First-principles data

At the DFT-PBE level, B20 RuGe (P213) shows a volume of 15 Å³ per atom.

According to LAK, MgCu2-type ZrFe2 has a spin moment of Zr of 0.87 μB and a spin moment of Fe of 2.90 μB. In experiments on it, the ordered moment is -0.32 μB (single crystal, for Zr, 4.2 K, polarized and unpolarized neutron diffraction) and the ordered moment is 1.56 μB (MgCu2 type, for Fe).

According to DFT-PBEsol, hexagonal Laves phase YOs2 has a spin moment of Os of 0.00 μB.

According to HSEsol, LaNi (Cmcm) has a lattice constant a of 3.748 Å, a lattice constant b of 10.906 Å and a lattice constant c of 4.313 Å. As measured, it has a = 3.907, b = 10.81, c = 4.396 Å (on the paper's own axes).

According to HSEsol, Y5Si3 (P6_3/mcm) has a formation energy of -0.8 eV per atom.

According to HSE06+D3, MgCr2O4 (Fd-3m) has a spin moment of Cr of 2.44 μB. As measured, it has an ordered moment of 2.63 μB (for Cr, 4.2 K).

At the PET-OMat (a learned potential that was trained on PBE), at its own relaxed structure and not DFT's level, TmAu2 (I4/mmm) shows a formation energy of -0.9 eV per atom.

At the rev-vdW-DF2 level, chalcopyrite AgInSe2 shows a formation energy of -0.4 eV per atom. In the lab, it shows a formation enthalpy of -241.8 kJ/mol.